Task: estimate the r²SCANh result for half-Heusler TiPtGe in F-43m, No. 216.
Answer: calculated energy gap 1.73 eV

Task: estimate the DFT-PBE result for La2SnS5 in Pbam, No. 55.
Answer: heat of formation -1.53 eV/atom

Task: estimate the SevenNet-0 (machine-learned potential) result for In4P2AsSb in R3m, No. 160.
Answer: elastic stiffness coefficient c44 13.20 GPa, polycrystalline Poisson's ratio ν (Hill average) 0.336 and calculated Vickers hardness (empirical relation) 2.352 GPa

Task: estimate the DFT-PBEsol result for a RuNi(11-20) slab in R-3m, No. 166 (d_slab = 5.2 Å).
Answer: calculated energy gap 0.00 eV

Task: estimate the DFT-PBEsol result for Y2ScAlGa4N8 in C2/m.
Answer: calculated energy gap 1.31 eV

Task: estimate the mBJ result for P substituting for Se (site 2 of 2) in Cd2SSe in R3m (12.5% P) (remark: doubtful: the moment doesn't fit the electron count, so bands are partly filled on this k-mesh).
Answer: total magnetization of the cell 0.778 μB and maximum local spin moment 0.264 μB

Q: What does rSCAN give for the (110) surface of CsCl-type CsI in Pm-3m (9.6 Å film) (remark: doubtful: it includes the strain energy of another functional's geometry)?
A: The surface energy γ is 0.13 J m-2.

Q: What does DFT-HSE06 give for Pb2SeTe in P4/mmm, No. 123?
A: The calculated energy gap is 0.61 eV.
When PbSe0.5Te0.5 (alloy, Fm-3m) is measured, the band gap is 0.3 eV (300 K, optical gap).

Q: What does DFT-r2SCAN give for a neutral Se antisite on the S site in Hg2SSe in P-4m2, No. 115 (relative to the pure elements, supercell of 32 atoms)?
A: The energy of formation is -0.10 eV.

Q: What does DFT-PBE give for P replacing S in a sheet of Ge2SSe (in-plane strain εxx = εyy = -1.2%, 25% P)?
A: The distance between the outermost atomic planes is 2.784 Å, the average bond length at the dopant site (3 nearest neighbors) is 2.506 Å and the per-atom area change ΔA/A0 is 0.000 %.

Task: estimate the DFT-PBEsol result for the (100) facet of cesium strontium bromide (CsSrBr3) in Pnma, No. 62 (d_slab = 12.6 Å).
Answer: surface energy γ 0.22 J m-2

Task: estimate the DFT-r2SCAN result for a neutral Si-on-Pt antisite in PtPdSi in F-43m (24-atom cell) (remark: doubtful).
Answer: density of states within about 0.4 eV of the Fermi energy 0.440 states/eV per atom

Task: estimate the PET-OMat-S (machine-learned potential) result for K4MnZnTe4 in I222, No. 23.
Answer: bulk modulus B 17 GPa

Task: estimate the DFT (LDA) result for the neutral vacancy in elemental selenium (Se) in P3121, No. 152 (relative to the pure elements, supercell of 27 atoms).
Answer: energy of formation 1.21 eV

Q: What does DFT-PBEsol give for CuNi3 in Pm-3m, No. 221?
A: The bulk modulus B is 215 GPa.

Q: What does DFT-r2SCAN give for Cl replacing S (next to 1 Be and 3 Zn) in Mg2BeZn2S5 in R3m, No. 160 (sublattice concentration 1/20) (remark: doubtful: it includes the strain energy of another functional's geometry)?
A: The substitutional energy is 2.32 eV.

Task: estimate the revPBE result for InGa3O6 in R3 (remark: doubtful: it includes the strain energy of another functional's geometry).
Answer: energy relative to the composition-weighted average of Ga2O3 and In2O3 in their R-3c forms 21.89 meV atom⁻¹

Task: estimate the DFT-PBEsol result for a neutral Se antisite on the Te site in CdZnSeTe in R3m, No. 160 (28 atoms per supercell).
Answer: mean outward displacement of first-shell atoms from the defect site -0.130 Å and maximum change in position of a host atom 0.132 Å

Task: estimate the PET-OMat-S (machine-learned potential) result for a neutral Si-site vacancy in YAlSi in Cmcm, No. 63 (relative to the pure elements, supercell of 36 atoms).
Answer: energy of formation 1.36 eV

Q: What does DFT-PBEsol give for a bcc indium metal(111) slab (d_slab = 4.3 Å) (remark: doubtful)?
A: The density of states within about 0.2 eV of the Fermi energy is 0.294 states/eV per atom.

Task: estimate the DFT-r2SCAN result for the (11-20) surface of CuAl in R-3m (6.9 Å film).
Answer: workfunction 4.48 eV

Q: What does DFT (LDA) give for a CdMgS2(11-20) slab in P3m1, No. 156 (d_slab = 6.1 Å)?
A: The ionization potential is 6.49 eV.

Task: estimate the DFT (LDA) result for SrCaC2O6 in R-3, No. 148.
Answer: hole effective mass mh* harmonically averaged over directions 2.395 m_0 and energy relative to the composition-weighted average of CaCO3 and SrCO3 in their R-3c forms -4.183 meV atom⁻¹

Task: estimate the DFT-PBEsol result for the (001) surface of rock-salt CaO in Fm-3m (14.3 Å film).
Answer: electron affinity 1.04 eV
Measurements on CaO (Fm-3m) find an electron affinity of 1 eV.